Simulation summary

Q: What does PBE+U give for Ag$_{2}$Cr$_{3}$Se$_{6}$O$_{18}$ in P-1?
A: The maximum site-projected spin moment is 2.940 Bohr magnetons.

Task: estimate the HSE06 result for MnGeS$_{2}$ in C2/m (-0.5% equibiaxial strain in (001)).
Answer: maximum site-projected spin moment 4.451 Bohr magnetons

Task: estimate the PBE+U result for CrAgS$_{2}$ in R3m (+2% [0001] uniaxial strain).
Answer: maximum site-projected spin moment 3.125 Bohr magnetons
Experimentally, CrAgS2 (R3m) has an ordered moment of 2.66 μB (for Cr, at 1.5 K, by neutron diffraction, on a powder).

Q: What does r2SCAN give for YBiV2O8 in I-4m2?
A: The maximum site-projected spin moment is 0.000 Bohr magnetons.

Q: What does rVV10 give for CoCl$_{2}$ in C2/m?
A: The maximum site-projected spin moment is 2.475 Bohr magnetons.
Experiment gives CoCl2 (rhombohedral, R-3m) an ordered moment of 3.1 μB (for Co, neutron diffraction).

Q: What does BLYP give for Mn2SeTe in P-6m2 (-0.5% biaxial strain in the (11-20) plane)?
A: The maximum site-projected spin moment is 3.911 Bohr magnetons.

Task: estimate the PBE result for Zr5CoGa3 in P63/mcm.
Answer: maximum site-projected spin moment 0.000 Bohr magnetons

Q: What does PBE give for GdGa3O6 in Cm (+1.2% biaxial strain in the (001) plane)?
A: The maximum site-projected spin moment is 6.764 Bohr magnetons, the elastic strain energy is 2.419 meV/atom and the average of the two in-plane principal stresses (tension taken as positive) is 2.815 GPa.

Task: estimate the r2SCAN result for LiFeZrO4 in Imma.
Answer: maximum site-projected spin moment 4.100 Bohr magnetons

Task: estimate the PBE+U result for NiBa$_{2}$B$_{2}$O$_{6}$ in C2/m.
Answer: maximum site-projected spin moment 1.820 Bohr magnetons

Q: What does r2SCAN+rVV10 give for MgMn in Pm-3m (remark: not the ground state)?
A: The maximum site-projected spin moment is 4.050 Bohr magnetons.

Task: estimate the PBE result for an atomically thin sheet of FeCl$_{3}$.
Answer: maximum site-projected spin moment 3.798 Bohr magnetons

Task: estimate the PBE+U result for Ni$_{4}$CuLi$_{3}$O$_{8}$ in C2/m.
Answer: maximum site-projected spin moment 1.720 Bohr magnetons

Task: estimate the PBEsol result for AlFeLa$_{2}$O$_{6}$ in R-3 (+1.2% [1-100] uniaxial strain) (remark: doubtful: the cells may be in different spin or electronic states, so their differences needn't come from the stated change).
Answer: maximum site-projected spin moment 3.957 Bohr magnetons, elastic strain energy -0.184 meV/atom and uniaxial tensile stress (negative in compression) 2.737 GPa

Q: What does PBE give for Ga$_{3}$Mn$_{2}$Hf$_{3}$ in P6$_{3}$/mcm?
A: The maximum site-projected spin moment is 2.710 Bohr magnetons.

Task: estimate the PBE result for FeMnAs in P-62m (-0.75% equibiaxial strain in (10-10)).
Answer: maximum site-projected spin moment 3.060 Bohr magnetons, elastic strain energy 1.167 meV/atom and average of the two in-plane principal stresses (tension taken as positive) -1.961 GPa
As measured, unstrained FeMnAs (Cu2Sb type, P4/nmm) has an ordered moment of 3.6 μB (for Mn, M(II) site, mainly Mn).

Task: estimate the PBE+U result for Fe$_{2}$BiAlO$_{6}$ in R3.
Answer: maximum site-projected spin moment 4.120 Bohr magnetons

Q: What does PBE give for B2 ZnMn?
A: The maximum site-projected spin moment is 3.371 Bohr magnetons.
Experiment gives Mn0.50Zn0.50 (alloy, β1, CsCl type, Pm-3m) an ordered moment of 3.4 μB (for Mn, canted, total Mn moment, neutron diffraction).

Q: What does PBE+U give for FeNiRbF$_{6}$ in C2/c?
A: The maximum site-projected spin moment is 4.420 Bohr magnetons.

Task: estimate the PBE+D3(BJ) result for ReMo$_{3}$S$_{8}$ in P-6m2 (remark: doubtful).
Answer: maximum site-projected spin moment 0.178 Bohr magnetons

Q: What does LDA give for VZrS$_{4}$ in P-6m2?
A: The maximum site-projected spin moment is 0.367 Bohr magnetons.

Task: estimate the PBE result for SbInNi2O6 in R3 (+3% biaxial strain in the (0001) plane).
Answer: maximum site-projected spin moment 1.455 Bohr magnetons
In the lab, unstrained SbInNi2O6 (trigonal corundum-related Ni3TeO6 type, R3) shows an ordered moment of 1.89 μB (for Ni, 1.7 K, neutron powder diffraction).

Task: estimate the r2SCAN result for Mn5CrO8 in P1.
Answer: maximum site-projected spin moment 4.430 Bohr magnetons

Q: What does revPBE give for ZnCoCs$_{6}$Cl$_{10}$ in I-42m (-0.8% [110] uniaxial strain)?
A: The maximum site-projected spin moment is 2.431 Bohr magnetons.

Q: What does PBE give for BiRuSr$_{2}$O$_{6}$ in P4/mmm (remark: doubtful)?
A: The maximum site-projected spin moment is 1.842 Bohr magnetons.

Q: What does r2SCAN give for VMnLiO$_{4}$ in Cmcm?
A: The maximum site-projected spin moment is 4.490 Bohr magnetons.

Task: estimate the PBE result for TiCsCl$_{3}$ in P6$_{3}$/mmc (-0.5% equibiaxial strain in (0001)) (remark: doubtful: the k-mesh, or the interpolation on it, may be too coarse).
Answer: maximum site-projected spin moment 0.895 Bohr magnetons

Q: What does HSE06 give for Bi$_{2}$MnSr in P4/nmm?
A: The maximum site-projected spin moment is 4.299 Bohr magnetons.
Experiment gives Bi2MnSr (I4/mmm) an ordered moment of 3.75 μB (single crystal, for Mn, 10 K, single-crystal neutron diffraction).

Q: What does r2SCAN give for cubic elpasolite FeNaCs$_{2}$F$_{6}$?
A: The maximum site-projected spin moment is 4.232 Bohr magnetons.

Task: estimate the PBE+U result for Mn2CoNb2O8 in C2/c.
Answer: maximum site-projected spin moment 4.570 Bohr magnetons

Task: estimate the HSE06 result for MnO in I-4m2.
Answer: maximum site-projected spin moment 3.799 Bohr magnetons
When MnO (rock-salt, Fm-3m) is measured, the ordered moment is 4.7 μB (for Mn).

Task: estimate the PBE result for FeBi$_{2}$InO$_{6}$ in R3.
Answer: maximum site-projected spin moment 4.126 Bohr magnetons